orthorhombic lutetium borate (Cmcm)
functional: PBE0
average volume per atom: 13.3 Å³/atom
expt.: LuBO3 (R-3c): volume 11.31 Å³/atom (diffraction)

hexagonal Li2PtIn (P63/mmc)
functional: DFT-r2SCAN
average volume per atom: 17.6 Å³/atom

orthorhombic Sc3TcC4 (Immm)
functional: DFT-r2SCAN
average volume per atom: 11.6 Å³/atom

tetragonal SrAl4C2N2 (P42/m)
functional: DFT-r2SCAN
average volume per atom: 12.2 Å³/atom

Sc2NH2 (P-3m1)
functional: DFT-r2SCAN
average volume per atom: 9.8 Å³/atom

monoclinic Ni11O12 (C2/m)
functional: r²SCAN+U
average volume per atom: 9.4 Å³/atom

Cu4Au7Ge (P4/mmm)
functional: DFT-r2SCAN
average volume per atom: 15.4 Å³/atom

orthorhombic tin(II) selenide (Ama2)
functional: DFT-HSE06
average volume per atom: 27.8 Å³/atom
expt.: SnSe (Fm-3m): volume 27.27 Å³/atom (diffraction)